DFT results

r²SCAN run on TiMoSi2C4 (P3m1), under 4 GPa finished: volume per atom = 11 Å^3/atom
PET-OMAD-S (machine-learned potential) run on MgAg4P2 (P4_2/mnm) finished: volume per atom = 18 Å^3/atom
BEEF-vdW run on In4Sb3P (Cm) finished: volume per atom = 35 Å^3/atom
PBEsol run on MgWRh2 (P4/mmm), +1.5% biaxial strain in the (100) plane finished: volume per atom = 15 Å^3/atom
PET-MAD-S 1.6+D3(BJ) (machine-learned potential) run on CdCl2-type MgCl2 finished: volume per atom = 22 Å^3/atom; vs measured: volume 21.88 Å³/atom (diffraction)
r2SCAN+D3(BJ) run on SiH4 (I-43m) (remark: doubtful: two programs disagree under rev-vdW-DF2) finished: volume per atom = 13 Å^3/atom
PET-MAD-S 1.6 (machine-learned potential) run on CuGaTeS (Cc) finished: volume per atom = 23 Å^3/atom
PBEsol run on ScGa5N6 (P-4m2) finished: volume per atom = 12 Å^3/atom
PBEsol run on Sc2Se3 (Immm) finished: volume per atom = 23 Å^3/atom
rVV10 run on ordered TaTe0.25Se1.75 (P3m1) finished: volume per atom = 24 Å^3/atom
PBEsol run on ordered Ca2NCl0.5I0.5 (R-3m) finished: volume per atom = 20 Å^3/atom
r²SCAN run on Ta2NbV3Mn6 (Cmmm), +1% biaxial strain in the (010) plane finished: volume per atom = 13 Å^3/atom
HSE06 run on CdB2GeO6 (R-3) finished: volume per atom = 10 Å^3/atom
WC run on TiSiC2 (P3m1), under 12 GPa finished: volume per atom = 11 Å^3/atom
HSE06 run on BaCa2Br6 (P-31m), uniaxial [0001] strain of -1.2% finished: volume per atom = 37 Å^3/atom
r²SCAN run on Rb2PbCl6 (P-3m1) finished: volume per atom = 30 Å^3/atom; vs measured: Rb2PbCl6 (Fm-3m): volume 29.63 Å³/atom (diffraction)
r²SCAN run on LaCuAuGe2 (I-4m2) finished: volume per atom = 20 Å^3/atom
LDA run on Hf4ZnInN2 (P-6m2) finished: volume per atom = 15 Å^3/atom
vdW-DF-C09 run on ordered Al0.5Ga0.5N (R3m), (0001) biaxial strain, ε = -0.8% finished: volume per atom = 11 Å^3/atom
SevenNet-0+D3(BJ) (machine-learned potential) run on SiHF3 (Cmc21), at 4.5 GPa finished: volume per atom = 10 Å^3/atom
PBEsol run on Ni3PdZn4As4 (P-43m) finished: volume per atom = 15 Å^3/atom
PBEsol run on LiAg3O2 (Amm2) finished: volume per atom = 14 Å^3/atom; vs measured: LiAg3O2 (Ibam): volume 14.10 Å³/atom (diffraction)
PET-OMAD-S (machine-learned potential) run on Al2NP (Pmn2_1), (001) biaxial strain, ε = +3% finished: volume per atom = 15 Å^3/atom
r²SCAN run on Fe2Co (I4/mmm), under 4 GPa finished: volume per atom = 11 Å^3/atom